DFT results

HNiO2 (R-3m)
functional: DFT (r2SCAN)
volume: 8 Å³/atom

La2TeI2 (R-3m)
functional: optB86b-vdW
volume: 38 Å³/atom

ScTi3B5O (Cmcm)
functional: DFT (r2SCAN)
volume: 9 Å³/atom

AsFeO4 (Pmn21)
functional: r2SCAN+U
volume: 11 Å³/atom
observed: AsFeO4 (P21/c): volume = 12.36 Å³/atom (diffraction)

CsBa3GeCl3 (Pm-3m)
functional: DFT (r2SCAN)
volume: 37 Å³/atom

GeO2 (P63mc)
functional: DFT (r2SCAN)
volume: 22 Å³/atom
observed: GeO2 (P42/mnm): volume = 9.23 Å³/atom (diffraction)

As2Fe2Pd2Rb (C2/m)
functional: DFT (r2SCAN)
volume: 20 Å³/atom

Fe2Si2Sr (I4/mmm)
functional: DFT-PBE
volume: 17 Å³/atom

Cl6ReZn (Fm-3m)
functional: DFT (r2SCAN)
volume: 28 Å³/atom

PmZn6 (I4/mmm)
functional: DFT (r2SCAN)
volume: 16 Å³/atom

BiCePd6 (Fm-3m)
functional: DFT (r2SCAN)
volume: 18 Å³/atom

As2PbRb2 (Ibam)
functional: hybrid DFT (HSE06)
volume: 39 Å³/atom